Computed values

Within SevenNet-l3i5+D3(BJ) (machine-learned potential), tetragonal ordered Mg$_{0.5}$Zn$_{0.5}$O (#115) (-1% biaxial strain in the (001) plane) is found to have a volume of 12.0 Å³ per atom. trigonal LiSbTe$_{2}$ (#164) (-3% uniaxial strain along [0001]) was studied in r2SCAN, where its volume equals 28.2 Å³ per atom. Within GFN1-xTB (tight binding), R8 silicon (#148) (at 2.5 GPa) is found to have a volume of 19.3 Å³ per atom. As measured, Si (Fd-3m) at ambient pressure has a volume of 20.02 Å³/atom (298 K, diffraction). Within PBEsol, cubic gold (#225) is found to have a volume of 17.0 Å³ per atom. As measured, it has a volume of 16.96 Å³/atom (diffraction). rhombohedral PbSnSeTe (#160) was studied in PBE, where its volume equals 32.0 Å³ per atom. Within GFN1-xTB (tight binding), tetragonal GeSi$_{5}$ (#119) is found to have a volume of 22.3 Å³ per atom. Within MACE-MPA-0 (machine-learned potential), Hf2VN3 (I4/mmm) is found to have a volume of 11.0 Å³ per atom. Within EAM (force field), hexagonal ordered W$_{0.5}$Mo$_{0.5}$Co$_{3}$ (#187) (-0.8% biaxial strain in the (11-20) plane) is found to have a volume of 12.7 Å³ per atom. In3P2As (I-4m2) was studied in PBE, where its volume equals 27.5 Å³ per atom. Within WC, hcp Cu (P63/mmc) (+1.2% biaxial strain in the (11-20) plane) is found to have a volume of 11.7 Å³ per atom. Experiment gives unstrained Cu (Fm-3m) a volume of 11.81 Å³/atom (diffraction). Within PET-MAD-S 1.6 (machine-learned potential), tetragonal WReO$_{6}$ (#123) (+3% biaxial strain in the (110) plane) is found to have a volume of 13.9 Å³ per atom. ZnSiN2 (P3m1) was studied in PBE+D3, where its volume equals 10.6 Å³ per atom. Within PBE, tetragonal YRh$_{2}$Si$_{2}$ (#139) is found to have a volume of 16.6 Å³ per atom. monoclinic ordered Sn$_{0.5}$Si$_{0.5}$O$_{2}$ (#3) (+2% biaxial strain in the (001) plane) was studied in PBEsol, where its volume equals 15.3 Å³ per atom. rhombohedral ordered Cd$_{0.4}$Zn$_{0.6}$S$_{0.6}$Se$_{0.4}$ (#160) was studied in PBE, where its volume equals 23.8 Å³ per atom. trigonal AgPd$_{6}$AuSn$_{4}$ (#164) (at 3 GPa) was studied in PBE, where its volume equals 17.4 Å³ per atom. orthorhombic tantalum pentoxide (#65) (+2% biaxial strain in the (100) plane) was studied in PBEsol, where its volume equals 14.2 Å³ per atom. As measured, unstrained Ta2O5 (Pmmm) has a volume of 12.73 Å³/atom (diffraction). wurtzite GaN (P63mc) (+1% uniaxial strain along [1-100]) was studied in GFN1-xTB (tight binding), where its volume equals 13.0 Å³ per atom. In experiments on unstrained GaN (P63mc), the volume is 11.52 Å³/atom (diffraction). Within PBEsol, cubic YCu (#221) is found to have a volume of 20.2 Å³ per atom. Within MACE-MPA-0 (machine-learned potential), monoclinic LaYNb$_{2}$O$_{8}$ (#5) (-1.5% uniaxial strain along [010]) is found to have a volume of 13.5 Å³ per atom. Within PBEsol, orthorhombic ordered Zr$_{0.5}$Ti$_{0.5}$H (#47) is found to have a volume of 11.2 Å³ per atom. rhombohedral CuAgBr$_{2}$ (#160) (-3% uniaxial strain along [0001]) was studied in PET-OMat-S (machine-learned potential), where its volume equals 26.6 Å³ per atom. GaAl3O6 (R-3) (R-3 order with 50% unlike pairs) was studied in MACE-MPA-0 (machine-learned potential), where its volume equals 9.0 Å³ per atom. Within RPBE, FeNiO2 (C2/m) (+0.5% uniaxial strain along [010]) is found to have a volume of 9.9 Å³ per atom.